K2TaBiO6 (P4/mmm)
functional: GGA-PBEsol
remark: doubtful
DOS near EF (about ±0.2 eV): 0.150 states/eV per atom

cubic Li2InPb (Fm-3m)
functional: GGA-PBEsol
remark: doubtful
DOS near EF (about ±0.2 eV): 0.358 states/eV per atom
average vF: 10.85 10⁵ m/s

orthorhombic HfSi (Cmmm)
functional: rSCAN
DOS near EF (about ±0.2 eV): 0.432 states/eV per atom

rock-salt MnTe (Fm-3m)
functional: GGA-PBE
remark: not the ground state
DOS near EF (about ±0.2 eV): 0.654 states/eV per atom
average vF: 5.247 10⁵ m/s
spin polarisation in the vicinity of the Fermi level: -22.66 %
highest spin moment of any atom: 4.023 μB
direction-averaged ρλ: 13.06 10⁻¹⁶ Ω m²
measured: MnTe (P63/mmc): ordered moment = 4.62 μB (for Mn, at 2 K, by neutron diffraction, on a single crystal)

NiCuAl (I4mm), +2% biaxial strain in the (100) plane
functional: GGA-PBEsol
DOS near EF (about ±0.2 eV): 0.454 states/eV per atom
average vF: 6.235 10⁵ m/s
energy relative to the unstrained structure: 1.026 meV per atom

orthorhombic TiSi (Cmmm), [100] axis strained uniaxially by -2%
functional: DFT-LDA
DOS near EF (about ±0.2 eV): 0.538 states/eV per atom
energy relative to the unstrained structure: 2.590 meV per atom
uniaxial stress σ (positive in tension): -2.882 GPa

Ge4Si3C (Cm), -2.4% biaxial strain in the (001) plane
functional: r²SCAN
DOS near EF (about ±0.2 eV): 0.079 states/eV per atom
energy relative to the unstrained structure: 13.63 meV per atom
half-trace of the in-plane stress tensor (compression negative): -4.954 GPa

Zr2TlC MAX phase
functional: GGA-PBE
DOS near EF (about ±0.2 eV): 0.287 states/eV per atom

orthorhombic BaSrCoNiO5 (Pmmm), at p = 2 GPa
functional: DFT-LDA
DOS near EF (about ±0.2 eV): 0.761 states/eV per atom
spin polarisation in the vicinity of the Fermi level: -74.43 %
highest spin moment of any atom: 1.923 μB

hexagonal TaNb4CN4 (P-6m2)
functional: GGA-PBE
DOS near EF (about ±0.2 eV): 0.302 states/eV per atom

ZrNiSi4 (R-3m)
functional: r²SCAN
DOS near EF (about ±0.2 eV): 0.260 states/eV per atom

WReS4, two-dimensional structure
functional: r²SCAN
DOS near EF (about ±0.2 eV): 0.452 states/eV per atom

rock-salt NbN
functional: DFT-LDA
remark: doubtful
DOS near EF (about ±0.2 eV): 0.435 states/eV per atom

cubic ScSn3Si4 (Pm-3m), -1.5% (001) biaxial strain
functional: GGA-PBEsol
DOS near EF (about ±0.2 eV): 0.581 states/eV per atom
energy relative to the unstrained structure: 5.773 meV per atom
half-trace of the in-plane stress tensor (compression negative): -2.981 GPa

rhombohedral Nb2W2Mo3 (R3m), at p = 20 GPa
functional: BLYP
DOS near EF (about ±0.2 eV): 0.774 states/eV per atom

tetragonal Sr2FeSnO6 (P4/mmm)
functional: GGA-PBEsol
remark: doubtful
DOS near EF (about ±0.2 eV): 0.115 states/eV per atom
spin polarisation in the vicinity of the Fermi level: -15.35 %